Computed values

[PBEsol] Al5P3NSb [R3m, #160]: lowest optical-branch frequency at the BZ center (negative for an imaginary mode) = 44.53 cm⁻¹
[SCAN] MgZrN2 [R-3m, #166]: calculated E_gap = 1.4 eV
[PET-MAD-S 1.6 (machine-learned potential)] Ca6Se3O2 [C2/m, #12], (001) in-plane biaxial strain of +0.5%: lowest optical-branch frequency at the BZ center (negative for an imaginary mode) = 56.39 cm⁻¹
[PBEsol+DMFT] SrFe2Sb2 [P-3m1], on the lattice of SrMn2Sb2: largest persistent d-electron local moment in the paramagnet = 2.457 μ_B, largest instantaneous d-shell magnetic moment = 2.688 μ_B
[r²SCAN] CaRhAlSi2 [I-4m2, #119]: crystal density = 4.433 g/cc, avg. NN distance rNN = 2.560 Å, cell parameter a = 3.992 Å, c lattice constant = 10.63 Å, mean Rh-site bond distance (CN = 4) = 2.473 Å
[r2SCANh] CuAg3Br4 [P-43m]: calculated E_gap = 1.7 eV
[r2SCAN+SOC] ZrGeSb [P4/nmm, #129]: average volume per atom = 21 Å3/atom
[r²SCAN] Zr2PdSb3 [P-4m2], -1.5% biaxial strain in the (001) plane: average volume per atom = 22 Å3/atom
[rVV10] 1T-NbTe2 [P-3m1, #164] (remark: without LO-TO splitting): ω_max(Γ) = 244 cm⁻¹ [experiment: NbTe2 (monoclinic distorted 1T, C2/m): highest zone-centre phonon 254.1 cm⁻¹ (Raman spectroscopy)]
[PBEsol] SrPbN2 [I-42d, #122]: electron band mass = 0.16 mₑ
[SCAN] Ti2Cu2InGa [P-6m2]: density of electronic states g(E) within roughly 0.2 eV on either side of the Fermi level = 0.833 states/eV per atom
[PBEsol] B20 NiSi [P213], -2.4% uniaxial strain along [111]: average volume per atom = 11 Å3/atom [experiment: unstrained NiSi (Pnma): volume 12.09 Å³/atom (diffraction)]
[HSEsol] NiCuAl2 [I-4m2, #119]: density of electronic states g(E) within roughly 0.2 eV on either side of the Fermi level = 0.259 states/eV per atom, ⟨vF⟩ = 8.836 10⁵ m/s
[MS0] Mg5Se2STe2 [Cm, #8]: hole effective mass (harmonic mean over directions) = 0.641 mₑ, excess enthalpy over a mechanical mixture of Imm2 Mg5Se3Te2 and Imm2 Mg5S3Te2 = 1.703 meV/atom
[LDA] Hf2GaC [R-3m, #166], uniaxial [11-20] strain of +1.5%: density of electronic states g(E) within roughly 0.2 eV on either side of the Fermi level = 0.295 states/eV per atom, ⟨vF⟩ = 6.125 10⁵ m/s
[r²SCAN] C15 LaRh2: lowest optical-branch frequency at the BZ center (negative for an imaginary mode) = 64.25 cm⁻¹
[r²SCAN] Hf2GeN4 [I-42d, #122], uniaxial [001] strain of -2.4%: average volume per atom = 13 Å3/atom
[vdW-DF2] Sn3Zn3Te5Se [Cm, #8]: average volume per atom = 37 Å3/atom
[r²SCAN] TiCo5 [P-62m, #189] (remark: doubtful): density of electronic states g(E) within roughly 0.2 eV on either side of the Fermi level = 0.910 states/eV per atom, spin polarization near EF = -57.81 %, largest atomic spin magnetic moment = 1.549 μ_B
[HSE06] La3SbBi2 [P-3m1, #164]: C33 = 80.01 GPa, C44 = 44.54 GPa, Voigt-Reuss-Hill Poisson ratio ν_VRH = 0.254, polycrystalline P-wave velocity = 3.578 km s⁻¹, polycrystalline transverse sound velocity = 2.056 km s⁻¹, ΘD (elastic) = 206.0 K
[HSE06+D3(BJ)] AsSeCl [P21/m, #11]: average volume per atom = 24 Å3/atom
[HSE06] Li2ZnSiSe4 [I-4, #82], at the lattice parameters of Li2CdSiSe4: lowest optical-branch frequency at the BZ center (negative for an imaginary mode) = 73.73 cm⁻¹
[HSE06] orthorhombic Ag3Sn, uniaxial [010] strain of -1.5% (remark: without LO-TO splitting): ω_max(Γ) = 156 cm⁻¹
[r2SCAN+D3(BJ)] KSnFI2 [P21/m, #11], (001) in-plane biaxial strain of +3%: longest I bond length in the first coordination shell = 3.212 Å, relative change in the (001) interplanar spacing = -2.866 %
[PET-MAD-S 1.6 (machine-learned potential)] PdPt5 [C2/m] (remark: without LO-TO splitting): ω_max(Γ) = 190 cm⁻¹
[rMS-RPBEl] face-centered cubic Pd: average volume per atom = 15 Å3/atom [experiment: volume 14.71 Å³/atom (diffraction)]
[HSE06] Hf3PtCu2 [P4/mmm, #123]: density of electronic states g(E) within roughly 0.2 eV on either side of the Fermi level = 0.730 states/eV per atom
[HSE06] ReB2 [R-3m]: density of electronic states g(E) within roughly 0.2 eV on either side of the Fermi level = 0.214 states/eV per atom
[rVV10] NbVMo2Se8 [Pmm2, #25]: density of electronic states g(E) within roughly 0.4 eV on either side of the Fermi level = 0.583 states/eV per atom, spin polarization near EF = -6.66 %, G_VRH = 24.75 GPa, Young's modulus E in the Hill approximation = 63.26 GPa, largest atomic spin magnetic moment = 0.535 μ_B, Voigt-Reuss-Hill Poisson ratio ν_VRH = 0.278
[PET-MAD-S 1.6 (machine-learned potential)] AgIn2PSe2 [I-4m2, #119], (001) in-plane biaxial strain of -0.5%: average volume per atom = 27 Å3/atom
[PBEsol] KBaHgBi [F-43m, #216]: lowest optical-branch frequency at the BZ center (negative for an imaginary mode) = 38.81 cm⁻¹, optical birefringence (extraordinary minus ordinary) = 0.000
[r²SCAN] AlN [Fm-3m, #225], (001) in-plane biaxial strain of -1.2%: calculated E_gap = 5.5 eV [experiment: unstrained AlN (hexagonal, P63mc): band gap 6.28 eV (0 K)]